{"compound": "B19 MoIr", "space_group": "Pmma", "method": "DFT-PBEsol", "resistivity ρ at 300 K [μΩ·cm]": 10}
{"compound": "Pt₂RhSn", "space_group": "P4/mmm", "method": "DFT-HSE06", "B0 [GPa]": 231}
{"compound": "NbSnS2Se2", "space_group": "P-6m2", "system": "at 0.5 GPa", "method": "rVV10", "lowest optical phonon frequency at Γ (imaginary shown as negative) [cm⁻¹]": 22.49}
{"compound": "Ba₃Li₄P₄Sr", "space_group": "C2/m", "method": "DFT (LDA)", "heat of formation [eV per atom]": -1.0}
{"compound": "NNbTa", "space_group": "P-3m1", "method": "DFT-PBEsol", "B0 [GPa]": 269}
{"compound": "Al₂CoCuNi", "space_group": "P3m1", "system": "[0001], [1-100] shear strain component = +4.5%", "method": "HISS", "calculated band-gap energy [eV]": 0.0}
{"compound": "BOs", "space_group": "Immm", "method": "r2SCAN+SOC", "calculated band-gap energy [eV]": 0.0}
{"compound": "MgTaIr2", "space_group": "I4/mmm", "method": "DFT-HSE06", "average DOS within approximately ±0.2 eV of the Fermi level [states/eV per atom]": 0.188, "average Fermi velocity [10⁵ m/s]": 9.355}
{"compound": "Sc₂Se₂Te", "space_group": "Immm", "method": "vdW-DF-C09", "volume per atom [Å^3/atom]": 26}
{"compound": "Pt₂Se₃Te", "space_group": "P3m1", "system": "uniaxial strain ∥ [1-100]: -2%", "method": "r2SCAN+D3(BJ)", "lattice parameter a [Å]": 3.768, "lattice constant c [Å]": 10.47, "mass density [g/cm3]": 9.617, "average distance from each atom to its closest neighbor [Å]": 2.543, "distance from selenium to the closest atom in its first coordination shell [Å]": 2.517, "longest Se bond length in the first coordination shell [Å]": 2.558}
{"compound": "AuCd₂Ga", "space_group": "R3m", "system": "fixed AuIn₂Ga cell", "method": "DFT-PBEsol", "average DOS within approximately ±0.2 eV of the Fermi level [states/eV per atom]": 0.379, "average Fermi velocity [10⁵ m/s]": 10.16, "unscreened plasma energy averaged over polarisation directions [eV]": 7.136, "unscreened plasma energy in the basal plane [eV]": 7.116, "ωp ∥ c [eV]": 7.176, "orientationally averaged ρλ figure of merit [10⁻¹⁶ Ω m²]": 10.80}
{"compound": "CrB-type SiY", "system": "-4.5% axial strain along [010] at fixed cross-section", "method": "CHGNet 0.3.0 (machine-learned potential)", "lowest optical phonon frequency at Γ (imaginary shown as negative) [cm⁻¹]": 79.23}
{"compound": "Ti3Au", "space_group": "P4/mmm", "system": "+2% biaxial strain in the (001) plane, other dimensions held", "method": "PET-OMAD-S (machine-learned potential)", "lowest optical phonon frequency at Γ (imaginary shown as negative) [cm⁻¹]": 91.77}
{"compound": "Mg₂O₄Ti", "space_group": "P-3m1", "method": "evGW0@r2SCAN", "calculated band-gap energy [eV]": 7.4}
{"compound": "La₃LuS₄SeTe", "space_group": "P1", "method": "r2SCAN+D4+SOC", "ΔE_mix vs. C2/m Lu₄S₄TeSe and C2/m La₄S₄TeSe [meV atom⁻¹]": 23.04}
{"compound": "F₆In₂Zr", "space_group": "P-3m1", "system": "(0001) biaxial strain, ε = -2.4%", "method": "r2SCAN+rVV10", "lowest optical phonon frequency at Γ (imaginary shown as negative) [cm⁻¹]": -31.29}
{"compound": "F₆MgNa₂Zn", "space_group": "Fm-3m", "method": "PET-MAD-S 1.6 (machine-learned potential)", "B0 [GPa]": 83}
{"compound": "Al₃VZr₂", "space_group": "R-3m", "system": "+2.4% axial strain along [0001] at fixed cross-section", "method": "PET-OMat-S (machine-learned potential)", "energy difference ΔE with respect to the unstrained lattice [meV atom⁻¹]": 5.588, "uniaxial tensile stress (negative in compression) [GPa]": 4.275}
{"compound": "InGaNBi", "space_group": "Pmn21", "method": "PBEsol+D3(BJ)", "average DOS within approximately ±0.2 eV of the Fermi level [states/eV per atom]": 0.220}
{"compound": "NbRb₃SeTe₃", "space_group": "R3m", "system": "(0001) biaxial strain, ε = -2.4%", "method": "DFT (LDA)", "calculated band-gap energy [eV]": 1.1}
{"compound": "Ti₅W₂Zn₄Zr", "space_group": "I4/mmm", "method": "PET-OMat-S (machine-learned potential)", "lowest optical phonon frequency at Γ (imaginary shown as negative) [cm⁻¹]": 80.88}
{"compound": "CoPd₂RuSi₂", "space_group": "P-4m2", "method": "r2SCAN+rVV10", "volume per atom [Å^3/atom]": 13}
{"compound": "BeHg₄SSe₄", "space_group": "R3m", "method": "DFT-HSE06", "calculated band-gap energy [eV]": 0.3}
{"compound": "Bi₂MgO₆", "space_group": "P-31m", "method": "r2SCAN0", "calculated band-gap energy [eV]": 3.1, "lab value": "Bi2MgO6 (trirutile, P42/mnm): band gap 1.66 eV (powder, UV-Vis diffuse reflectance)"}
{"compound": "Rb₄SeTe", "space_group": "R-3m", "system": "(11-20) biaxial strain, ε = -3.6%", "method": "DFT-HSE06", "calculated band-gap energy [eV]": 2.6}
{"compound": "CoSiSr", "space_group": "P4/nmm", "method": "PET-OMat-S (machine-learned potential)", "Voigt–Reuss–Hill shear modulus [GPa]": 17.26, "Hill-averaged Young's modulus [GPa]": 40.20, "elastic stiffness c11 [GPa]": 111.0, "elastic stiffness c12 [GPa]": 13.80, "elastic stiffness c13 [GPa]": 2.16, "elastic stiffness c33 [GPa]": 11.20}
{"compound": "Pt₂S₃Se₃Zr", "space_group": "P3m1", "method": "HSE06+D3(BJ)", "remark": "doubtful: the gap is so narrow that the bands may be crossed or inverted", "calculated band-gap energy [eV]": 0.1}
{"compound": "GeS₂", "space_group": "P3₁21", "system": "(0001) biaxial strain, ε = +0.75%", "method": "HISS", "remark": "without LO-TO splitting", "ω_max(Γ) [cm⁻¹]": 441}
{"compound": "Cd₃Te₄Zn", "space_group": "Pmm2", "method": "DFT-HSE06", "calculated lowest direct band-gap energy E_dir [eV]": 1.638}
{"compound": "HfMo5", "space_group": "P4/mmm", "method": "DFT-HSE06", "calculated band-gap energy [eV]": 0.0}
{"compound": "Pt", "method": "DFT-r2SCAN", "volume per atom [Å^3/atom]": 15, "lab value": "volume 15.08 Å³/atom (diffraction)"}
{"compound": "HI₂Pr", "space_group": "P6₃/mmc", "method": "rVV10", "remark": "doubtful: the cell may not be fully relaxed", "calculated band-gap energy [eV]": 0.3}